Computed values

[PBEsol] tellurium (Te) (P3121), +1% [0001] uniaxial strain, lateral dimensions fixed (remark: doubtful: it relaxed to a cell whose proportions differ from the given one's by over 8%; without LO-TO splitting): maximum zone-center phonon frequency (no LO-TO splitting) = 124 1/cm [measured: unstrained Te (P3221): highest zone-centre phonon 141 cm⁻¹ (Raman at room temperature)]
[LDA] PtGaGe (F-43m): formation enthalpy = -0.5 eV/atom
[BLYP] BaYNO (P4/mmm): softest optical mode frequency at q = 0 (negative if unstable) = -294.1 1/cm
[r2SCAN] infinite-layer SrCuO2 (P4/mmm), +2.4% uniaxial strain along [110]: average transverse strain = -0.534 %
[PET-OMat-S (machine-learned potential)] BeZn4S3Te2 (R3m), +2% equibiaxial strain in (10-10) (remark: without LO-TO splitting): maximum zone-center phonon frequency (no LO-TO splitting) = 470 1/cm
[HSE06] barium indium oxide (Ba2In2O5) (P21/c), in the unit cell of Ba2Bi2O5 (remark: without LO-TO splitting): maximum zone-center phonon frequency (no LO-TO splitting) = 636 1/cm
[SOGGA] Cu6In2N (Fm-3m): formation enthalpy = 0.2 eV/atom
[SOGGA] YbCo2 (Fd-3m), +3% biaxial strain in the (001) plane: softest optical mode frequency at q = 0 (negative if unstable) = 111.8 1/cm